Calculated properties

Crystal	Space group	Case	Functional	Remark	Theoretical E_g [eV]	measured
tetragonal BaTiO3	P4mm	uniaxial strain ∥ [110]: +2.4%, transverse dimensions constant	GW (G0W0@PBE)	-	3.24	unstrained BaTiO3 (perovskite, P4mm): band gap 3.3 eV (approximate)
tetragonal LaAgC	P4/nmm	-	HSE06	-	0.00	-
monoclinic AgCuSe6	C2/m	+2% biaxial strain parallel to (100)	HSE06	-	0.00	-
monoclinic LiBi2NbSe6	C2/m	-	GW (G0W0@r2SCAN)	doubtful	0.76	-
BaFe4O7	P63/m	+1.5% uniaxial strain along [1-100]	PBEsol	not the ground state	0.00	-
VSn2S6	R-3	on the lattice of NbSn2S6	PBEsol+DMFT	-	0.00	-
triclinic C16H8F4I2N2O2	P-1	-	rVV10	-	1.71	-
monoclinic Sc6HfZrO2	Cm	-	HSE06	-	0.00	-
orthorhombic HfZr2Pt2NiAl3	Ima2	-	PBEsol	-	0.00	-
Cd2FeHgTe4	Pmm2	+0.75% uniaxial strain along [010]	HISS	-	1.82	-
BaMgCu	P4/nmm	-2% biaxial strain in the (001) plane	r2SCAN	-	0.00	-
monoclinic ordered In0.625Ga0.375Te	Pm	+0.5% biaxial strain parallel to (001)	HSE06	-	0.00	-
tetragonal V2CoIrSi2	P-4m2	-	HSE06	-	1.23	-
tetragonal ordered Mg0.5Zn0.5O	I41/amd	-	r2SCAN	-	2.59	Mg0.5Zn0.5O (alloy, P63mc): band gap 4.5 eV (film)
titanite-type CaGe2O5	C2/c	+3.6% [100]/[010] shear strain	HSE06	-	4.62	-
monoclinic In3GaTeS3	Pm	-	HSE06	-	1.80	-